Calculations on the (001) HfVSe4 surface (space group P21/c, no. 14) (film 6.0 angstroms in thickness) with DFT-r2SCAN yield a net magnetization of 0.17 μ_B/atom.
Calculations on FeCl2 (space group P42/mnm, no. 136) with DFT (LDA) (remark: not the ground state) yield a net magnetization of 1.33 μ_B/atom. When FeCl2 (R-3m) is measured, the saturation moment per atom is 1.467 μB (single crystal, in a saturating field, 4.2 K, saturation magnetisation above the metamagnetic transition).
With DFT-r2SCAN, we obtain for TiMo3C2N2 (space group P3m1, no. 156) a net magnetization of 0.10 μ_B/atom.
With HSEsol, we obtain for YHo3N4 (space group Pm-3m, no. 221) a net magnetization of 1.50 μ_B/atom.
Calculations on the (110) NbVO4 surface (space group I41md, no. 109) (film 4.7 angstroms in thickness) with DFT-r2SCAN yield a net magnetization of 0.33 μ_B/atom.
With HSEsol, we obtain for a (110) slab of TiO2 (ca. 12 Å thick, outermost oxygen exchanged for selenium) a net magnetization of 0.10 μ_B/atom.
Calculations on FeCoNi2 (space group Cm) with LAK yield a net magnetization of 1.59 μ_B/atom.
With DFT (LDA), we obtain for the (110) FeCoB surface (space group Fmmm, no. 69) (film 7.1 angstroms in thickness) a net magnetization of 0.98 μ_B/atom.
With DFT-r2SCAN, we obtain for face-centered cubic Co a net magnetization of 1.82 μ_B/atom. Measurements on it find a saturation moment per atom of 1.7 μB (close-packed cubic).
With DFT-PBEsol, we obtain for the (001) rutile VO2 surface (film 4.2 angstroms in thickness) a net magnetization of 0.11 μ_B/atom.
With LDA+U, we obtain for Ca2TiMnO6 (space group P4/mmm, no. 123) a net magnetization of 0.30 μ_B/atom.
With DFT-PBEsol, we obtain for CoCu2 (space group Fm-3m) a net magnetization of 0.58 μ_B/atom.
Calculations on the (010) surface of CoAg2Cu (space group C2/m) (6.7 Å film) with DFT-PBEsol yield a net magnetization of 0.44 μ_B/atom.
With DFT-PBEsol, we obtain for TiCrN2 (space group P4/mmm, no. 123) a net magnetization of 0.60 μ_B/atom.
With DFT-PBE, we obtain for the (100) CsVAs2Te7 surface (space group C2, no. 5) (film 15.9 angstroms in thickness) a net magnetization of 0.12 μ_B/atom.
With WC, we obtain for the (111) L12-ordered Fe3Pt surface (film 8.5 angstroms in thickness) a net magnetization of 2.12 μ_B/atom.
Calculations on CdMnSSe (space group R3m) with DFT-PBEsol (remark: not the ground state) yield a net magnetization of 1.24 μ_B/atom.
Calculations on tetragonal Fe2As (space group P4/nmm, no. 129) with DFT (LDA) yield a net magnetization of 1.08 μ_B/atom.
With DFT-PBE, we obtain for Ru2CoCuAl2 (space group Cmmm, no. 65) a net magnetization of 0.25 μ_B/atom.
Calculations on B2 CoFe with DFT-PBEsol yield a net magnetization of 2.24 μ_B/atom. When it is measured, the saturation moment per atom is 2.35 μB (CuZn type, 0 K, ordered state).
Calculations on Fe3Co2Ni (space group P2/m, no. 10) with BLYP yield a net magnetization of 2.03 μ_B/atom.
With DFT-PBEsol, we obtain for RbFeS2 (space group C2/c, no. 15) a net magnetization of 0.25 μ_B/atom.
Calculations on a 2D form of NiGa2S4 (space group P-3m1, no. 164) (N = 2 layers) with PBE+D3(BJ) (remark: not the ground state) yield a net magnetization of 0.29 μ_B/atom.
Calculations on the (100) Co3Ag surface (space group I4/mmm, no. 139) (film 5.5 angstroms in thickness) with DFT-PBE yield a net magnetization of 1.35 μ_B/atom.